Calculated properties

cubic LiCrRu2 (Fm-3m); LDA; density of states N(E) averaged over approximately E_F ± 0.4 eV: 0.813 states/eV per atom
β-Cu2HgI4(101) surface (I-42m), 5.4 Å film; PBEsol; EA: 3.91 eV
ScN, (001) slab, about 11 Å thick, with Al for the outermost Sc; LAK; E_vac − E_VBM: 5.53 eV
orthorhombic PbSnS2(010) surface (Amm2), 4.1 Å film; HSE06@PBE; EA: 3.40 eV
δ-Pd2Al3(0001) surface (P-3m1), 5.2 Å film; LDA (remark: doubtful: it includes the strain energy of another functional's geometry); surface energy: 1.57 J m⁻²
trigonal ordered InP0.5Sb0.5(11-20) surface (P3m1), 6.6 Å film; PBE; E_vac − E_VBM: 5.00 eV
rock-salt LuBi (Fm-3m), (001) surface, 12.3 Å film; r2SCAN; density of states N(E) averaged over approximately E_F ± 0.2 eV: 0.087 states/eV per atom
Ir; r2SCAN; mean atomic volume: 14.3 Å3/atom [observed: volume 14.15 Å³/atom (diffraction)]